Computed values

HSE03 gives TiSiO4 (space group Cmmm) (-0.75% biaxial strain in the (010) plane) a calculated E$_{g}$ (direct) of 2.402 eV. HSE06@PBE predicts that In$_{5}$Ga$_{3}$S$_{8}$ (space group No. 5) has a calculated E$_{g}$ (direct) of 1.467 eV. PBE0@PBE predicts that fluorite magnesium fluoride (space group No. 225) (-1% axial strain in the [110] direction) has a calculated E$_{g}$ (direct) of 9.781 eV. In the lab, unstrained MgF2 (P42/mnm) shows a band gap of 12.4 eV (reflectance). HSE06 gives a 2D sheet of ZnLu$_{2}$S$_{4}$ a calculated E$_{g}$ (direct) of 0.648 eV. PBE+D3 gives AgBiO$_{2}$ (space group No. 26) (+2% biaxial strain parallel to (001), zero out-of-plane strain) a calculated E$_{g}$ (direct) of 0.622 eV. HSE06 gives In3GaP3Sb (space group Pmm2) (+3.38% shear strain between [001] and [100]) a calculated E$_{g}$ (direct) of 0.610 eV. AM05 predicts that Zn3STe2 (space group C222) (+2.4% biaxial strain in the (001) plane) has a calculated E$_{g}$ (direct) of 1.012 eV. HSE06 gives a 2D sheet of Mg$_{2}$SnSe$_{6}$Te a calculated E$_{g}$ (direct) of 1.563 eV. LDA gives r-boron nitride (space group No. 160) a calculated E$_{g}$ (direct) of 4.523 eV. Experiment gives BN (hexagonal (layered), P63/mmc) a smallest direct gap of 6.42 eV (film, 300 K, photocurrent excitation spectroscopy). HSE06@PBE predicts that SiAs$_{2}$O$_{7}$ (space group No. 176) (with the lattice vectors of SiP$_{2}$O$_{7}$) has a calculated E$_{g}$ (direct) of 5.476 eV. HSE06+D3(BJ) predicts that GaBP$_{2}$ (space group No. 115) (with the lattice vectors of AlBP$_{2}$) has a calculated E$_{g}$ (direct) of 1.537 eV. PBE0@PBE gives PbSb2O6-type SrSb2O6 (space group P-31m) (-3.6% biaxial strain in the (0001) plane, other dimensions held) a calculated E$_{g}$ (direct) of 6.141 eV. HSE06 gives MgCdS$_{2}$ (space group No. 122) a calculated E$_{g}$ (direct) of 3.311 eV. rSCAN gives Ba$_{2}$SnTiO$_{6}$ (space group No. 123) a calculated E$_{g}$ (direct) of 2.406 eV. GW (G₀W₀@LDA) gives rhombohedral potassium niobate a calculated E$_{g}$ (direct) of 4.514 eV. RPBE gives Sc$_{3}$In$_{2}$N$_{5}$ (space group No. 139) a calculated E$_{g}$ (direct) of 0.471 eV. HSE06 gives lead hafnate (space group No. 221) (with the lattice vectors of PbTiO$_{3}$) a calculated E$_{g}$ (direct) of 3.486 eV. When unstrained PbHfO3 (perovskite, Pbam) is measured, the band gap is 3.4 eV (optical measurement). HSE06 gives HfPtSi (space group F-43m) a calculated E$_{g}$ (direct) of 2.847 eV. GW (G₀W₀@PBEsol) gives copper scandium oxide (space group No. 194) (with the lattice vectors of CuInO$_{2}$) a calculated E$_{g}$ (direct) of 3.559 eV. In the lab, unstrained CuScO2 (3-layer polytype, R-3m) shows an optical gap of 3.88 eV (powder, UV-vis absorption spectra). GGA-PBE gives a 2D sheet of BePS$_{3}$ a calculated E$_{g}$ (direct) of 2.068 eV. HSEsol predicts that TiO2 (space group P3121) (on the lattice of SnO2) has a calculated E$_{g}$ (direct) of 5.053 eV. In the lab, unstrained TiO2 (anatase, I41/amd) shows a smallest direct gap of 3.5 eV. GW (G₀W₀@PBE) gives rubidium hexafluoroantimonate (space group No. 148) a calculated E$_{g}$ (direct) of 9.781 eV. HSE06@PBE predicts that 4H-zinc sulfide ((10$\bar{1}$0) plane strained biaxially by -0.8%) has a calculated E$_{g}$ (direct) of 3.494 eV. Measurements on unstrained ZnS (4H, P63mc) find a band gap of 3.85 eV. PBEsol+D3(BJ) gives rocksalt potassium bromide (under 1 GPa) a calculated E$_{g}$ (direct) of 4.305 eV. Experiment gives KBr (rock salt, Fm-3m) at ambient pressure a band gap of 7.4 eV (mostly low-temperature values). RPBE gives In$_{3}$AlN$_{4}$ (space group No. 8) ((001) plane strained biaxially by +1.5%) a calculated E$_{g}$ (direct) of 0.305 eV. HSE06@PBE gives HfSn$_{3}$O$_{8}$ (space group No. 65) (-1.5% biaxial strain parallel to (001), zero out-of-plane strain) a calculated E$_{g}$ (direct) of 3.623 eV. HSE06 gives a 2D sheet of WMoO$_{6}$ a calculated E$_{g}$ (direct) of 3.498 eV. HSE06@PBE gives Al$_{2}$AsSb (space group No. 156) ((0001) plane strained biaxially by -3%) a calculated E$_{g}$ (direct) of 1.192 eV. RPBE gives ferroelectric lithium niobate (space group No. 161) a calculated E$_{g}$ (direct) of 3.674 eV. In the lab, LiNbO3 (R3c) shows a smallest direct gap of 4.0 eV (single crystal, 298 K, direct transition). PBEsol0 predicts that scandium oxide (space group No. 160) has a calculated E$_{g}$ (direct) of 5.989 eV. As measured, Sc2O3 (Ia-3) has a band gap of 6.0 eV (approximate). HSE03 gives Bi$_{2}$Sc$_{2}$Se$_{3}$Te$_{3}$ (space group No. 8) a calculated E$_{g}$ (direct) of 0.756 eV. rev-vdW-DF2 gives SnGeSeTe (space group No. 6) (strained +1.8% in shear between [100] and [010]) a calculated E$_{g}$ (direct) of 0.504 eV.